Calculated properties

wurtzite InAs [P63mc], +1.2% biaxial strain in the (11-20) plane / GFN1-xTB (tight binding) / cell volume per atom: 28 Å^3/atom; vs experimental value: unstrained InAs (F-43m): volume = 27.79 Å³/atom (diffraction)
Cd2SSe [Cm], Cm order with 50% unlike pairs / revPBE+D3(BJ) / cell volume per atom: 27 Å^3/atom
4H diamond (carbon) [P6_3/mmc, no. 194] / SCAN / cell volume per atom: 6 Å^3/atom; vs experimental value: C (Fd-3m): volume = 5.67 Å³/atom (293 K, diffraction)
CuAgCo2 [P2/m, no. 10], +1.5% biaxial strain in the (001) plane / PET-OMat-S (machine-learned potential) / cell volume per atom: 13 Å^3/atom
Al4PAs3 [Amm2, no. 38], -2.4% biaxial strain in the (001) plane / MACE-MPA-0 (machine-learned potential) / cell volume per atom: 22 Å^3/atom
WPF [P-6m2] / rev-vdW-DF2 / cell volume per atom: 15 Å^3/atom
TiZrHf2O8 [C2/m, no. 12] / PBEsol / cell volume per atom: 10 Å^3/atom
ZrSi3C2Ge2 [Amm2, no. 38] / PBE / cell volume per atom: 17 Å^3/atom
Zn2CaP2 [P-3m1, no. 164], +1% biaxial strain in the (0001) plane / LDA / cell volume per atom: 18 Å^3/atom; vs experimental value: unstrained Zn2CaP2 (P-3m1): volume = 19.31 Å³/atom (diffraction)
Co2IrTa [P4/mmm, no. 123] / PBEsol / cell volume per atom: 13 Å^3/atom
SnSiO4 [C2/m, no. 12], -1% biaxial strain in the (100) plane / MACE-MPA-0 (machine-learned potential) / cell volume per atom: 20 Å^3/atom
HfTa3C4 [Pm-3m], at 2.5 GPa / r2SCAN / cell volume per atom: 11 Å^3/atom